Simulation summary

N3 Sb1 [R3] by DFT (PBEsol) -> atomic volume 12.7 Å^3/atom
O3 Pb1 Ru1 [P2₁/m], at 8 GPa by rVV10 -> atomic volume 12.7 Å^3/atom
C₇H₉N [Fdd2], at 0.5 GPa by HSE06+D3 -> atomic volume 8.7 Å^3/atom [expt.: C7H9N (Fdd2) at ambient pressure: volume = 9.48 Å³/atom (120 K, diffraction)]
As3 Ga2 In3 N2 [Cm] by DFT (r2SCAN) -> atomic volume 20.4 Å^3/atom
Nb2Ru [I4/mcm] by SevenNet-l3i5 (machine-learned potential) -> atomic volume 17.6 Å^3/atom
Nb3 Pt1 S8 [P-3m1] by vdW-DF2 -> atomic volume 21.8 Å^3/atom
As2 Cd1 [I4₁22], +1% biaxial strain in the (110) plane by mBEEF -> atomic volume 26.1 Å^3/atom
Nb1 O10 V3 [P1], at 6 GPa by DFT (PBEsol) -> atomic volume 11.7 Å^3/atom
Ga1 In2 S1 Te2 [P4mm] by DFT-LDA -> atomic volume 26.6 Å^3/atom
15R-ZnS by PET-OMat-S+D3(BJ) (machine-learned potential) -> atomic volume 19.5 Å^3/atom [expt.: volume = 19.85 Å³/atom (15-layer polytype, diffraction)]
As1 S4 Sc4 [C2/m], +3% uniaxial strain along [100] by DFT (r2SCAN) -> atomic volume 20.8 Å^3/atom
CsBaP [P4/nmm] by r2SCAN+D4 -> atomic volume 42.5 Å^3/atom